MS-PBEl gives alpha-WO3 in P4/nmm a calculated width of the largest electronic gap close to EF of 0.694 eV and a calculated energy gap between occupied and unoccupied states of 0.694 eV. Experiment gives WO3 (monoclinic, P21/c) a band gap of 2.61 eV (powder, UV-vis diffuse reflectance). HSE06 hybrid DFT gives Al4In2AsSb5 in P1 a calculated width of the largest electronic gap close to EF of 0.982 eV and a calculated energy gap between occupied and unoccupied states of 0.982 eV. HSE06 hybrid DFT predicts that Cd8S5SeTe2 in Pmm2 has a calculated width of the largest electronic gap close to EF of 1.395 eV and a calculated energy gap between occupied and unoccupied states of 1.395 eV. HSE06 hybrid DFT predicts that a neutral vacant Sb site (VSb) (8-fold site) in AlRb6Sb3 in P21/m (40-atom cell) has a calculated width of the largest electronic gap close to EF of 0.558 eV, a calculated energy gap between occupied and unoccupied states of 0.392 eV, a total magnetization of the cell of 1 μ_B and a maximum site-projected spin moment of 0.077 μ_B. DSH predicts that neutral interstitial H (H_{i}) in Cs3SO4F in P-43m (36-atom cell) has a calculated width of the largest electronic gap close to EF of 7.665 eV, a calculated energy gap between occupied and unoccupied states of 7.665 eV and a total magnetization of the cell of 1 μ_B. BEEF-vdW predicts that N substituting for S (next to 4 Cd) in Cd4ZnS5 in I-4 (6.67% N) (remark: doubtful: the moment doesn't fit the electron count, so bands are partly filled on this k-mesh) has a calculated width of the largest electronic gap close to EF of 1.027 eV and a calculated energy gap between occupied and unoccupied states of 0.000 eV. HSE06+D3 predicts that B on the Sb site (BSb) in rhombohedral Sb2Te3 (1 in 14) has a calculated width of the largest electronic gap close to EF of 0.872 eV and a calculated energy gap between occupied and unoccupied states of 0.872 eV. Measurements on undoped Sb2Te3 (tetradymite, R-3m) find a band gap of 0.3 eV (298 K). HSE06 hybrid DFT predicts that Cs on the K site (CsK) in SrKSb in P63/mmc (1 in 16) (remark: doubtful: the step to a band edge, which was taken from another method's bands, may not hold here) has a calculated width of the largest electronic gap close to EF of 1.038 eV and a calculated energy gap between occupied and unoccupied states of 1.038 eV. GW (G₀W₀@r2SCAN) gives Zn3MgO4 in Cc a calculated width of the largest electronic gap close to EF of 3.233 eV and a calculated energy gap between occupied and unoccupied states of 3.233 eV. Experiment gives Zn3MgO4 (alloy, P63mc) a band gap of 3.83 eV (film, optical absorption). SOGGA predicts that Sb substituting for Mg (site 3 of 3) in Mg3Cd2Zn3S8 in Pm (1 in 6) has a calculated width of the largest electronic gap close to EF of 0.954 eV and a calculated energy gap between occupied and unoccupied states of 0.000 eV. HSE06 hybrid DFT gives Li on the Sn site (LiSn) in Sr2PbO4-type SnCd2O4 (1 in 4) a calculated width of the largest electronic gap close to EF of 0.812 eV, a calculated energy gap between occupied and unoccupied states of 0.000 eV, a total magnetization of the cell of 3 μ_B and a maximum site-projected spin moment of 0.541 μ_B. optB86b-vdW gives zircon VScO4 a calculated width of the largest electronic gap close to EF of 2.623 eV and a calculated energy gap between occupied and unoccupied states of 2.623 eV. In the lab, it shows an optical gap of 3.49 eV (77 K, lowest band of the luminescence excitation spectrum). HISS predicts that Ga substituting for Cd in MgCdZn4S6 in R3 (1 in 4) (remark: doubtful: the cell isn't fully relaxed) has a calculated width of the largest electronic gap close to EF of 2.862 eV, a calculated energy gap between occupied and unoccupied states of 0.645 eV, a total magnetization of the cell of 1 μ_B and a maximum site-projected spin moment of 0.285 μ_B. DD-r2SCANH predicts that neutral As on the Al site (AsAl) (site 1 of 4) in Al7GaAs8 in Amm2 (64-atom cell) (remark: doubtful) has a calculated width of the largest electronic gap close to EF of 1.137 eV. HISS gives neutral Sb on the As site (SbAs) (site 1 of 2) in Al7As4Sb3 in Imm2 (70-atom cell) a calculated width of the largest electronic gap close to EF of 1.653 eV and a calculated energy gap between occupied and unoccupied states of 1.653 eV. As measured, Al7As4Sb3 (alloy, F-43m) has a band gap of 1.64 eV (film, photocurrent spectrum). r2SCAN meta-GGA gives Cs on the Ba site (CsBa) (12-fold site) in Nb2SrBa3O9 in P-3m1 (1 in 9) a calculated width of the largest electronic gap close to EF of 3.226 eV and a calculated energy gap between occupied and unoccupied states of 0.000 eV. DFT (PBEsol) predicts that a neutral vacant vanadium site (Va_{V}) in V2MnBaK2O8 in P-3m1 (28-atom cell) has a calculated width of the largest electronic gap close to EF of 0.793 eV and a calculated energy gap between occupied and unoccupied states of 0.000 eV. HSE06 hybrid DFT predicts that Ru on the Cd site (RuCd) in CdSiP2 chalcopyrite (1 in 8) (remark: doubtful) has a calculated width of the largest electronic gap close to EF of 0.483 eV. In the lab, undoped CdSiP2 (chalcopyrite, I-42d) shows a band gap of 2.2 eV (298 K). r2SCAN+rVV10 predicts that Al on the Zn site (AlZn) (site 3 of 4) in Zn2MgO3 in Amm2 (1 in 8) has a calculated width of the largest electronic gap close to EF of 1.676 eV and a calculated energy gap between occupied and unoccupied states of 0.000 eV. When Zn2MgO3 (alloy, P63mc) is measured, the band gap is 3.99 eV (film, optical transmission). rev-vdW-DF2 predicts that Hf substituting for Mo in 2H-MoS2 in P63/mmc (12.5% Hf) has a calculated width of the largest electronic gap close to EF of 0.362 eV and a calculated energy gap between occupied and unoccupied states of 0.000 eV. sX-LDA gives a neutral vacant O site (VO) (site 1 of 4) in sigma-Ni2P2O7 (44-atom cell) (remark: not the ground state) a calculated width of the largest electronic gap close to EF of 6.148 eV, a calculated energy gap between occupied and unoccupied states of 6.148 eV, a total magnetization of the cell of 16 μ_B and a maximum site-projected spin moment of 1.847 μ_B. B3LYP gives Be2NaRb3F8 in P-3m1 a calculated width of the largest electronic gap close to EF of 9.314 eV and a calculated energy gap between occupied and unoccupied states of 9.314 eV. HISS+SOC gives CaBiBS4 in P-1 a calculated width of the largest electronic gap close to EF of 2.684 eV and a calculated energy gap between occupied and unoccupied states of 2.684 eV. HSE06 hybrid DFT predicts that alpha-quartz GeO2 in P3121 has a calculated width of the largest electronic gap close to EF of 5.478 eV and a calculated energy gap between occupied and unoccupied states of 5.478 eV. Experimentally, it has a band gap of 6.6 eV (hexagonal, quartz type).